| Formula | Symmetry | Functional | Result | experimental value |
|---|---|---|---|---|
| Heusler GaTiCo2 | - | HSE06+D3 | unit cell dimension a 5.782 Å | a = 5.848 Å (L2_1) |
| alpha-AgGaO2 | R-3m | LDA | unit cell dimension a 2.949 Å; c lattice constant 18.317 Å | a = 2.989, c = 18.534 Å (3-layer polytype, powder) |
| 3R-zirconium(II) chloride | - | LDA | unit cell dimension a 3.335 Å; c lattice constant 18.876 Å | a = 3.382, c = 19.378 Å (3-layer polytype, single crystal, single-crystal X-ray diffraction) |
| α-beryllium sulphate | - | BEEF-vdW | unit cell dimension a 4.555 Å; c lattice constant 6.998 Å | a = 4.49, c = 6.9 Å (diffraction) |